Computed values

Within HSE12s, Al2Se5Zn2 (P-3m1) is found to have a calculated smallest direct gap of 1.566 eV.
AsP3 (R3) was studied in GW (G0W0 from PBEsol), where its calculated smallest direct gap equals 1.857 eV.
In experiments on PbHfO3 (perovskite, Pbam), the band gap is 3.4 eV (optical measurement). lead hafnate (PbHfO3) (R3m) was studied in DFT-HSE06, where its calculated smallest direct gap equals 4.131 eV.
Within rSCAN, BrI4Na5 (I4/mmm) is found to have a calculated smallest direct gap of 4.327 eV.